DFT results

1. rutile (titanium dioxide): GGA-PBE theoretical density 4.155 g/cc, avg. NN distance rNN 1.958 Å, cell length a 4.640 Å, unit cell dimension c 2.965 Å, average Ti-site bond length (6 nearest neighbors) 1.973 Å; vs measured: density 4.3 g/cm³ (rutile, 298 K), a = 4.59 Å (tP6)
2. GeTe, sheet: PET-OMat-S (machine-learned potential) average in-plane Young's modulus of the sheet 28.41 N/m
3. Hg₂SeTe₃Zn₂ (R3m, No. 160): r2SCAN meta-GGA (remark: doubtful: it includes the strain energy of another functional's geometry) formation enthalpy -0.37 eV/atom
4. AlAuCuLi (F4̄3m, No. 216), on the lattice of LiAuAgAl: SCAN N(E) within ~0.2 eV of EF 0.272 states/eV per atom, mean carrier speed at the Fermi energy 11.81 10⁵ m/s
5. BaO₄Sn₃ (Cm, No. 8), on the lattice of PbSn3O4: DFT-LDA theoretical energy band gap 0.75 eV
6. PdP2 (C2/c): SevenNet-l3i5 (machine-learned potential) arithmetic mean of the Voigt and Reuss shear moduli 28.01 GPa, E_VRH 75.03 GPa, Poisson's ratio νH in the Hill approximation 0.339, isotropic aggregate VP 4.604 km/s, speed of sound (shear waves, polycrystal) 2.270 km/s, Debye temperature from elastic wave velocities 294.3 K
7. B20 nickel monosilicide, -1% uniaxial strain along [001]: PET-OMat-S (machine-learned potential) volume 11.4 A^3/atom; vs measured: unstrained NiSi (Pnma): volume 12.15 Å³/atom (diffraction)
8. SnSe, sheet, on the lattice of GeSe: DFT-LDA ionization energy 4.35 eV